Simulation summary

Compound, Space group, Case, Method, Remark, Result, experimental value
Hf2Zr3VN6, C2, -1.5% uniaxial strain along [010], DFT (r2SCAN), -, V/N 11.4 Å³ per atom, -
WHf2, "Fmmm, no. 69", -, DFT (LDA), -, density of states within about 0.2 eV of the Fermi energy 1.358 states/eV per atom; mean carrier speed at the Fermi energy 3.585 10⁵ m/s, -
MoZrS4, "P-6m2, no. 187", -, PBE+D3(BJ), -, formation energy from the elements -1.17 eV atom⁻¹, -
cubic InP, "F-43m, no. 216", -, DFT-PBE, -, "calculated direct gap Eg,dir 0.463 eV", band gap = 1.29 eV (298 K)
SrTiO3, P4mm, +0.8% biaxial strain in the (001) plane, rigid-ion Morse (force field), without LO-TO splitting, maximum zone-center phonon frequency (no LO-TO splitting) 692 cm⁻¹, "unstrained SrTiO3 (cubic perovskite, Pm-3m): highest zone-centre phonon = 546 cm⁻¹ (earlier experimental reports)"
Mo5TaN6, "C2/m, no. 12", external pressure of 4 GPa, PET-OMat-S (machine-learned potential), -, V/N 10.1 Å³ per atom, -
HgNI, P21/c, at 4 GPa, DFT (r2SCAN), -, V/N 27.3 Å³ per atom, -
hcp Nb, -, -, ADP (force field), doubtful: it relaxed to a cell whose proportions differ from the given one's by over 8%; without LO-TO splitting, maximum zone-center phonon frequency (no LO-TO splitting) 235 cm⁻¹, -
Co4N, Pm-3m, +1.6% uniaxial strain along [111], DFT (LDA), -, density of states within about 0.2 eV of the Fermi energy 1.396 states/eV per atom; spin polarization ratio near the Fermi energy -72.71 %; maximum spin magnetic moment on a single atom 1.849 μ_B, "Co4N (Pm-3m): ordered moment = 1.48 μB (film, for Co, 300 K, XMCD)"
B2NP, "Cm, no. 8", -, PBE+D3, -, V/N 9.8 Å³ per atom, -
AgRu3, "Immm, no. 71", -, r²SCAN+rVV10, doubtful: it includes the strain energy of another functional's geometry, formation energy from the elements 0.60 eV atom⁻¹, -
Sn3CdO4, "P4mm, no. 99", external pressure of 1 GPa, rev-vdW-DF2, -, "calculated direct gap Eg,dir 1.162 eV", -